First-principles data

TaBiSr₂O₆ [#25], at 6 GPa by LDA → computed lowest direct band-gap energy E_dir 2.056 eV
α-PbCsI₃ [#221] by B3LYP → computed lowest direct band-gap energy E_dir 2.368 eV
SnPbI₆ [#146], +2.25% shear strain between [1-100] and [0001] by GGA-PBEsol (remark: doubtful: the k-points may have missed a band edge, or a crossing of bands) → computed lowest direct band-gap energy E_dir 0.688 eV
NbYO₄ [#65], at 1.5 GPa by GGA-PBE → computed lowest direct band-gap energy E_dir 2.296 eV [measured: NbYO4 (monoclinic fergusonite, C2/c) at ambient pressure: band gap 4.56 eV (powder, 300 K, diffuse reflectance)]